According to rVV10, cubic Co3Al2Si3O12 (Ia-3d) has a modulus of elasticity in shear (isotropic) of 84.2 GPa, an E_iso of 217 GPa, an effective isotropic Poisson ratio of 0.288, an elastic constant C11 of 288 GPa, an elastic constant C12 of 111 GPa and an elastic constant C13 of 111 GPa. At the HSEsol level, delafossite cuprous chromite shows a modulus of elasticity in shear (isotropic) of 61.8 GPa, an E_iso of 167 GPa, an effective isotropic Poisson ratio of 0.350, an elastic constant C11 of 261 GPa, an elastic constant C12 of 87.2 GPa and an elastic constant C13 of 142 GPa. Experiment gives it a C11 of 242 GPa (experimental value quoted from Aktas et al.). According to vdW-DF3-opt2, rock-salt VN (Fm-3m) has a modulus of elasticity in shear (isotropic) of 165 GPa, an E_iso of 424 GPa, an effective isotropic Poisson ratio of 0.288, an elastic constant C11 of 656 GPa, an elastic constant C12 of 171 GPa and an elastic constant C13 of 171 GPa. Measurements on VN (Fm-3m) find a shear modulus of 142 GPa (NaCl type) and a Young's modulus of 357 GPa (NaCl type). Measurements on VN (Fm-3m) find a Poisson's ratio of 0.256 (film, VRH average of measured elastic constants), a C11 of 533 GPa (film, line-focus acoustic microscopy) and a C12 of 135 GPa (film, line-focus acoustic microscopy). According to HSE, cubic rubidium calcium fluoride (RbCaF3) (Pm-3m) has a modulus of elasticity in shear (isotropic) of 28.1 GPa, an E_iso of 71.1 GPa, an effective isotropic Poisson ratio of 0.266, an elastic constant C11 of 108 GPa, an elastic constant C12 of 21.8 GPa and an elastic constant C13 of 21.8 GPa. Experiment gives it a shear modulus of 27.28 GPa (cubic perovskite, 298 K, Hill average of measured single-crystal elastic constants, ultrasonic pulse) and a Poisson's ratio of 0.27 (cubic perovskite, 298 K, Hill average of measured single-crystal elastic constants, ultrasonic pulse). At the r2SCAN+D3 level, orthorhombic potassium sulphate (K2SO4) (Pnma) shows a modulus of elasticity in shear (isotropic) of 20.9 GPa, an E_iso of 52.9 GPa, an effective isotropic Poisson ratio of 0.266, an elastic constant C11 of 70.5 GPa, an elastic constant C12 of 25.4 GPa and an elastic constant C13 of 23.8 GPa. Experimentally, it has a shear modulus of 17.4 GPa, a Young's modulus of 44.1 GPa and a Poisson's ratio of 0.27. According to vdW-DF3-opt2, corundum (aluminum oxide) has a modulus of elasticity in shear (isotropic) of 154 GPa, an E_iso of 382 GPa, an effective isotropic Poisson ratio of 0.236, an elastic constant C11 of 468 GPa, an elastic constant C12 of 153 GPa and an elastic constant C13 of 115 GPa. Experimentally, it has a shear modulus of 158 GPa (ceramic, 298 K, commercial grade AD-999), a Young's modulus of 380 GPa (α), a Poisson's ratio of 0.27 (α, ceramic, ~99% pure), a C11 of 495 GPa (sapphire (corundum), 298 K), a C12 of 163 GPa (corundum, single crystal, adiabatic) and a C13 of 115 GPa (sapphire, 293 K). At the r2SCAN0 level, hexagonal close-packed technetium shows a modulus of elasticity in shear (isotropic) of 135 GPa, an E_iso of 359 GPa, an effective isotropic Poisson ratio of 0.332, an elastic constant C11 of 607 GPa, an elastic constant C12 of 261 GPa and an elastic constant C13 of 209 GPa. Experimentally, it has a shear modulus of 124 GPa (hcp, polycrystal, 78 K), a Young's modulus of 322 GPa (hcp, polycrystal, 298 K) and a Poisson's ratio of 0.316 (hcp, polycrystal, 78 K). At the optB88-vdW level, tetragonal trimanganese tetraoxide (Mn3O4) (I4_1/amd) shows a modulus of elasticity in shear (isotropic) of 42.8 GPa, an E_iso of 116 GPa, an effective isotropic Poisson ratio of 0.352, an elastic constant C11 of 242 GPa, an elastic constant C12 of 92.8 GPa and an elastic constant C13 of 97.3 GPa. According to BEEF-vdW, calcite (calcium carbonate) has a modulus of elasticity in shear (isotropic) of 32.5 GPa, an E_iso of 84.5 GPa, an effective isotropic Poisson ratio of 0.300, an elastic constant C11 of 141 GPa, an elastic constant C12 of 51.4 GPa and an elastic constant C13 of 47.4 GPa. In the lab, CaCO3 (R-3c) shows a shear modulus of 31.8 GPa, a Young's modulus of 88.3 GPa (polycrystal, pressed powder compact, 8 um particles, extrapolated to zero porosity, beam bending), a Poisson's ratio of 0.317 (calcite), a C11 of 137.4 GPa (calcite, single crystal, 298 K), a C12 of 53.9 GPa (calcite) and a C13 of 50.8 GPa (calcite, single crystal). At the HSEsol level, Gd3Ga5O12 (Ia-3d) shows a modulus of elasticity in shear (isotropic) of 91.1 GPa, an E_iso of 234 GPa, an effective isotropic Poisson ratio of 0.287, an elastic constant C11 of 301 GPa, an elastic constant C12 of 124 GPa and an elastic constant C13 of 124 GPa. When it is measured, the shear modulus is 88 GPa (garnet, single crystal, average from measured elastic constants, Brillouin scattering), the Young's modulus is 225 GPa (garnet, single crystal), the Poisson's ratio is 0.281 (garnet, 298 K, Hill average of single-crystal stiffnesses), the C11 is 285.7 GPa (ultrasonic velocities) and the C12 is 116.01 GPa (garnet, single crystal, 293 K). According to SCAN, chalcopyrite AGSe (I-42d) has a modulus of elasticity in shear (isotropic) of 18.3 GPa, an E_iso of 49.7 GPa, an effective isotropic Poisson ratio of 0.359, an elastic constant C11 of 78.0 GPa, an elastic constant C12 of 49.7 GPa and an elastic constant C13 of 51.0 GPa. Measurements on it find a C11 of 80.1 GPa (inelastic neutron scattering), a C12 of 51.6 GPa (inelastic neutron scattering) and a C13 of 52.6 GPa (inelastic neutron scattering). At the B3LYP level, rock-salt europium(II) selenide (Fm-3m) shows a modulus of elasticity in shear (isotropic) of 29.1 GPa, an E_iso of 70.6 GPa, an effective isotropic Poisson ratio of 0.213, an elastic constant C11 of 94.4 GPa, an elastic constant C12 of 14.3 GPa and an elastic constant C13 of 14.3 GPa. In experiments on EuSe (Fm-3m), the C11 is 116 GPa (cubic, 77 K) and the C12 is 12 GPa (cubic, 77 K). At the GGA-PBEsol level, Ni3Si (Pm-3m) shows a modulus of elasticity in shear (isotropic) of 117 GPa, an E_iso of 301 GPa, an effective isotropic Poisson ratio of 0.292, an elastic constant C11 of 349 GPa, an elastic constant C12 of 187 GPa and an elastic constant C13 of 187 GPa. When it is measured, the Young's modulus is 139.3 GPa. At the vdW-DF-cx level, cubic Ca3Cr2Si3O12 (Ia-3d) shows a modulus of elasticity in shear (isotropic) of 88.8 GPa, an E_iso of 224 GPa, an effective isotropic Poisson ratio of 0.260, an elastic constant C11 of 294 GPa, an elastic constant C12 of 85.5 GPa and an elastic constant C13 of 85.5 GPa. Experimentally, it has a shear modulus of 92 GPa (uvarovite, garnet, single crystal, 298 K), a C11 of 304 GPa (uvarovite, garnet, single crystal, 298 K) and a C12 of 91 GPa (uvarovite, garnet, single crystal, 298 K). According to r²SCAN, TmPO4 (I41/amd) has a modulus of elasticity in shear (isotropic) of 75.8 GPa, an E_iso of 197 GPa, an effective isotropic Poisson ratio of 0.302, an elastic constant C12 of 35.4 GPa, an elastic constant C13 of 110 GPa and an elastic constant C33 of 406 GPa. When it is measured, the Young's modulus is 162 GPa (polycrystal, 98% dense) and the Poisson's ratio is 0.303 (polycrystal, 98% dense). According to revPBE, Cu (Fm-3m) has a modulus of elasticity in shear (isotropic) of 48.3 GPa, an E_iso of 129 GPa, an effective isotropic Poisson ratio of 0.334, an elastic constant C11 of 163 GPa, an elastic constant C12 of 112 GPa and an elastic constant C13 of 112 GPa. Experiment gives it a shear modulus of 46.4 GPa (annealed), a Young's modulus of 117 GPa (bulk material), a Poisson's ratio of 0.34 (fcc, 298 K), a C11 of 168.4 GPa (single crystal, 300 K, adiabatic) and a C12 of 122 GPa.